Computed values

With PET-MAD-S 1.6 (machine-learned potential), we obtain for zinc-blende BeS ((110) biaxial strain, ε = +2%) a lowest zone-center optical phonon frequency (negative if imaginary) of 531.2 cm⁻¹.
Calculations on monoclinic Ge2TeSe4S2 in C2 with r2SCAN+rVV10 yield a lowest zone-center optical phonon frequency (negative if imaginary) of 65.22 cm⁻¹.
With GGA-PBEsol, we obtain for orthorhombic CdPbSTe in Pmm2 (remark: without LO-TO splitting) a highest Γ-point phonon frequency of 242 cm⁻¹.
Calculations on orthorhombic In2GaBP4 in Pmm2 with r²SCAN yield a lowest zone-center optical phonon frequency (negative if imaginary) of 70.37 cm⁻¹, an orientation-averaged phonon thermal conductivity at 300 K of 16.73 W/(m·K) and a mean κ_lat of the monoisotopic crystal at T = 300 K of 16.94 W/(m·K).
Calculations on tetragonal titanium cobalt silicide (TiCoSi) in P4/nmm with PBEsol+DMFT yield a maximum long-time d-shell magnetic moment in the paramagnetic phase of 0.181 μB, a largest instantaneous d-electron local moment of 1.625 μB and a m*/m_band of 1.254.
Calculations on triclinic HfZrTi8Mn2 intermetallic in P-1 with GGA-PBEsol yield a calculated bandgap of 0.00 eV.
With BEEF-vdW, we obtain for open-framework Si (Si24) in Cmcm (uniaxial strain ε = -0.8% along [010]) an average volume per atom of 21.8 Å^3/atom. In the lab, unstrained Si (Fd-3m) shows a volume of 20.02 Å³/atom (298 K, diffraction).
With DFT-LDA, we obtain for KSc2BiO6 in R3 (at 8 GPa) an average volume per atom of 12.2 Å^3/atom.
Calculations on Cd2Mg4SOTe4 in C2 with GGA-PBEsol yield a lowest zone-center optical phonon frequency (negative if imaginary) of 29.68 cm⁻¹.
With DD-PBE0+SOC, we obtain for monoclinic calcium tungsten oxide (CaWO4) in P2/c a calculated minimum direct energy gap of 5.953 eV.
Calculations on tetragonal TiCo3Al2 intermetallic in P4/mmm with r²SCAN yield a magnetization M of 0.22 μB/atom.
With PET-OMat-S (machine-learned potential), we obtain for MgMn2HgTe4 in Pm (remark: not the ground state) a ΔHf of -0.31 eV per atom.
With BEEF-vdW, we obtain for orthorhombic TaVAu6 intermetallic in Cmmm an average volume per atom of 18.0 Å^3/atom.
With DSH, we obtain for rhombohedral magnesium cadmium zinc telluride (MgCdZn3Te5) in R3m a calculated bandgap of 2.32 eV.
With optB88-vdW, we obtain for trigonal Mg6Pd2Zn intermetallic in P-3m1 (remark: doubtful: it includes the strain energy of another functional's geometry) a ΔHf of -0.38 eV per atom.
With GGA-PBEsol, we obtain for tetragonal BeZnGe2As4 in I-4 a CBM effective mass of 0.20 mₑ.